As measured, ZnTe (F-43m) has a volume of 28.22 Å³/atom (diffraction). zincblende zinc telluride was studied in PET-OMAD-S (machine-learned potential), where its volume equals 28.0 Å³/atom.

Within hybrid DFT (HSE06), monoclinic AlGa2B3N2P4 in Cm (+1.5% biaxial strain parallel to (001)) is found to have a volume of 13.4 Å³/atom.

tetragonal GaMoHf in P4/nmm was studied in TM, where its volume equals 17.2 Å³/atom.

Within rMS-RPBEl, orthorhombic HfWSi2 in Imm2 is found to have a volume of 16.0 Å³/atom.

tetragonal Al2AgCuTe4 in I-4 was studied in DFT-LDA, where its volume equals 27.4 Å³/atom.

tetragonal Al2PdRu in P4/mmm was studied in PET-OMAD-S (machine-learned potential), where its volume equals 13.4 Å³/atom.

In experiments on unstrained Sc2Si2O7 (C2/m), the volume is 11.47 Å³/atom (diffraction). Within r2SCAN+D3(BJ)-ATM, thortveitite (Sc2Si2O7) in C2/m (+3% biaxial strain in the (100) plane) is found to have a volume of 11.8 Å³/atom.

Within LAK, cubic PtMoNb6 in Pm-3 is found to have a volume of 18.2 Å³/atom.

Within DFT (PBEsol), tetragonal In5CuBa in P4/mmm is found to have a volume of 25.4 Å³/atom.

Within PET-OMat-S (machine-learned potential), RbScGeBr6 in P312 is found to have a volume of 38.0 Å³/atom.

Within DFT (PBEsol), rhombohedral In4ZnP4S in R3m is found to have a volume of 24.3 Å³/atom.

Within r2SCAN+SOC, tetragonal Rh3TiY2 in P4/mmm is found to have a volume of 18.2 Å³/atom.

tetragonal Al2GaBN4 in I-4 (9 GPa) was studied in DFT-LDA, where its volume equals 9.0 Å³/atom.

In experiments on unstrained SiC (R3m), the volume is 10.36 Å³/atom (diffraction). Within SCAN+rVV10, 4H-silicon carbide (-2.4% biaxial strain parallel to (0001)) is found to have a volume of 9.8 Å³/atom.

Within PET-OMAD-S+D3(BJ) (machine-learned potential), rhombohedral ordered GaP0.5Sb0.5 in R3m is found to have a volume of 23.3 Å³/atom.

tetragonal AlGa2As3 in I-4m2 (1.5 GPa) was studied in DFT (r2SCAN), where its volume equals 22.4 Å³/atom.

Experimentally, CdIn2S4 (Fd-3m) has a volume of 22.48 Å³/atom (diffraction). tetragonal cadmium indium sulfide (CdIn2S4) in P-42m was studied in N12, where its volume equals 25.6 Å³/atom.

Within hybrid DFT (HSE06), CuCd2GaSe4 in I-4 (-2.4% biaxial strain in the (110) plane) is found to have a volume of 24.7 Å³/atom.

trigonal ordered Si0.5Ge0.25Sn0.25 in P3m1 (1.5 GPa) was studied in PET-OMat-S (machine-learned potential), where its volume equals 24.2 Å³/atom.

Within DFT (r2SCAN), monoclinic Sn2CdZnP2As2 in C2 (+3% strain applied along the [001] axis) is found to have a volume of 25.6 Å³/atom.

trigonal Bi2SrS6 in P-31m (-1% strain applied along the [1-100] axis) was studied in DFT (r2SCAN), where its volume equals 28.1 Å³/atom.

Cs3RbCl4 in Cmmm was studied in DFT (r2SCAN), where its volume equals 41.3 Å³/atom.

Within rVV10, rhombohedral beryllium sulphide (BeS) in R-3m is found to have a volume of 15.8 Å³/atom.

Within vdW-DF3-opt2, trigonal RhAgCs2Cl6 in P-3m1 is found to have a volume of 27.5 Å³/atom.

trigonal Ga3AsSb2 in P3m1 (8 GPa) was studied in HISS+SOC, where its volume equals 23.8 Å³/atom.

Within hybrid DFT (HSE06), monoclinic AlIn3N2SbP in Cm is found to have a volume of 20.6 Å³/atom.

Within DFT (PBEsol), tetragonal MoCs2F5 in P4/mmm (-0.75% biaxial strain parallel to (001)) (remark: not the ground state) is found to have a volume of 22.1 Å³/atom.

Within DFT (r2SCAN), monoclinic CdAg2SiS3Se in Cm is found to have a volume of 23.0 Å³/atom.

Within DFT-LDA, orthorhombic Al4PtCuIr2 in C222 is found to have a volume of 13.5 Å³/atom.

orthorhombic ordered ZrSe0.5S0.5 in Imma was studied in PET-OMat-S (machine-learned potential), where its volume equals 19.5 Å³/atom.

When unstrained Sb2Se2Te (R3m) is measured, the volume is 28.79 Å³/atom (diffraction). rhombohedral Sb2Se2Te in R-3m (-3% strain applied along the [0001] axis) was studied in PET-OMat-S+D3(BJ) (machine-learned potential), where its volume equals 27.8 Å³/atom.

Within DFT (r2SCAN), tetragonal Al4ZnRh in I41/amd is found to have a volume of 17.0 Å³/atom.